First-principles data

Crystal  Symmetry  Case  expt.  Theory  Remark  Result
rhombohedral VNbC2  R-3m  -  -  PET-MAD-S 1.6 (machine-learned potential)  -  enthalpy of formation -0.62 eV/atom
orthorhombic LuCu6Al6  Immm  -  -  r²SCAN  -  calculated electronic band gap 0.00 eV
cubic zinc sulfide  -  -2% uniaxial strain along [111]  -  MACE-MPA-0 (machine-learned potential)  -  energy relative to the unstrained structure 2.939 meV atom⁻¹; uniaxial stress (+ tensile, − compressive) -2.321 GPa
AlB7N8  P-6m2  at 3 GPa  -  LDA  -  calculated smallest valence-to-conduction band gap at the same k-point 2.284 eV
cubic Ni2AgSn  Fm-3m  +3% uniaxial strain along [111], other dimensions held  -  LDA  -  N(E) within ~0.2 eV of E_F 0.560 states/eV per atom; mean carrier speed at the Fermi energy 6.156 10⁵ m/s; energy relative to the unstrained structure 9.788 meV atom⁻¹; uniaxial stress (+ tensile, − compressive) 7.053 GPa
orthorhombic Pb2ZrRuO6  Pmm2  -  -  r²SCAN  doubtful: it includes the strain energy of another functional's geometry  enthalpy of formation -1.94 eV/atom
cubic RuFeNiAl  F-43m  -0.8% uniaxial strain along [111]  -  PBE  -  mean atomic volume 12.7 Å3/atom
orthorhombic osmium diantimonide (OsSb2)  Pnnm  -  volume 21.26 Å³/atom (diffraction)  PBEsol  -  mean atomic volume 21.3 Å3/atom